Calculations on MgTiIrRh (No. 216) with LDA yield a bulk modulus K of 211 GPa.
With LDA, we obtain for SnSi5C6 (P3m1) a computed band gap Eg of 0.75 eV.
Calculations on LaAuS₂ (No. 51) with N12 (remark: doubtful: the gap is so narrow that the bands may be inverted) yield an effective mass of electrons of 0.60 m₀.
Calculations on CaPd2AsP3 (Imm2) with r²SCAN yield a max. Γ phonon freq. (computed cell) of 501.8 cm-1.
With r²SCAN, we obtain for KHg2AlS4 (I222) (at 0.5 GPa) a longest Al–X distance (X = first-shell neighbor) of 2.266 Å and a volume strain εV of -2.201 %.
Calculations on C54 RuAl₂ (-0.5% (100) biaxial strain) with PBEsol+DMFT yield a computed band gap Eg of 0.00 eV. When unstrained RuAl2 (Fddd) is measured, the band gap is 0.3 eV (polycrystal, 95% dense, Arrhenius fit of resistivity above 500 K).
With HSE06, we obtain for In₃AlAs₂Sb₂ (No. 156) (at p = 6 GPa) a computed band gap Eg of 0.20 eV.
With r²SCAN+D3(BJ), we obtain for Ga₂Se₂S (No. 8) a lattice parameter a of 19.21 Å, a b of 3.752 Å, a cell parameter along the c axis of 6.153 Å, a ρ of 4.933 g cm⁻³, a mean distance to the closest neighbouring atom of 2.377 Å and an angle β between the conventional lattice vectors a and c of 90.48 degrees.
Calculations on TiSn (P6/mmm) with PBEsol+SOC yield a net spin moment of 0.09 μB/atom.
Calculations on Hf2NiAl3 (R-3m) with M06-SX yield a DOS within ~0.2 eV of EF of 0.421 states/eV per atom.
Calculations on WGeSi (No. 189) with PBEsol (remark: doubtful: the cell is unstable against strain in DFT) yield an elastic stiffness constant C11 of 196.4 GPa, an elastic stiffness constant C12 of 227.1 GPa, an elastic stiffness constant C13 of 113.2 GPa, an elastic stiffness constant C33 of 245.4 GPa and an elastic stiffness constant C44 of -177.6 GPa.
Calculations on Mg₂ZnO₃ (No. 139) ([110] axis strained uniaxially by -2.4%) with PET-MAD-S 1.6 (machine-learned potential) yield a mean atomic volume of 9.3 Å³/atom.
With PBEsol, we obtain for BaCO₃ (barium carbonate) (No. 155) a mean atomic volume of 16.8 Å³/atom. Measurements on BaCO3 (Pnma) find a volume of 15.19 Å³/atom (diffraction).
With PBEsol, we obtain for Rb₂MgSiTe₄ (No. 121) (remark: doubtful) a directionally averaged hole effective mass (harmonic mean) of 0.726 m₀.
Calculations on CaLi₂InS₄ (No. 121) (at the lattice parameters of CaAg₂InS₄) with r²SCAN yield a mean distance to the closest neighbouring atom of 2.548 Å and a mean bond length between the Li site and its 4 nearest neighbours of 2.534 Å.
Calculations on CsRb2TlCl6 (R3) with HSE06 yield a bulk modulus K of 14 GPa.
With MACE-MPA-0 (machine-learned potential), we obtain for In4Sn3Pb (C222) a bulk modulus K of 37 GPa.
Calculations on MgZn₄Se₃Te₂ (No. 160) (-1% (0001) biaxial strain) with HSE06 yield a lattice parameter a of 4.145 Å, a cell parameter along the c axis of 52.14 Å, a ρ of 4.995 g cm⁻³, a mean distance to the closest neighbouring atom of 2.524 Å, a minimum first-shell coordination distance d_min of Te of 2.604 Å and a longest Te–X distance (X = first-shell neighbor) of 2.788 Å.
With AM05, we obtain for ZnRhF₆ (No. 148) (+2.4% (0001) biaxial strain) a net spin moment of 0.13 μB/atom.
Calculations on Ba₂HfZrO₆ (No. 225) (-3% biaxial strain in (001), no Poisson relaxation) with r²SCAN yield a min. optical phonon freq. at Γ (imag. as negative) of -100.2 cm-1.
With AM05, we obtain for Al₅NAs₂PSb (No. 8) (remark: doubtful: it includes the strain energy of another functional's geometry) an alloy formation enthalpy from the Cm parent compounds Al₅NAs₃Sb and Al₅NP₃Sb of -1.838 meV atom⁻¹.
Calculations on Na₂LiInI₄ (No. 139) with PET-OMat-S (machine-learned potential) yield a bulk modulus K of 14 GPa.
Calculations on TiRh₂Al₃ (No. 6) with PBEsol yield a DOS within ~0.2 eV of EF of 0.511 states/eV per atom, a G_VRH of 56.73 GPa, a VRH Young's modulus of 151.3 GPa, a directionally averaged bare plasma frequency of 2.986 eV, an orientationally averaged ρλ figure of merit of 18.21 10⁻¹⁶ Ω m² and a ν (Hill average) of 0.334.
With PBEsol, we obtain for Rh2CuGe (P4/mmm) a computed band gap Eg of 0.00 eV.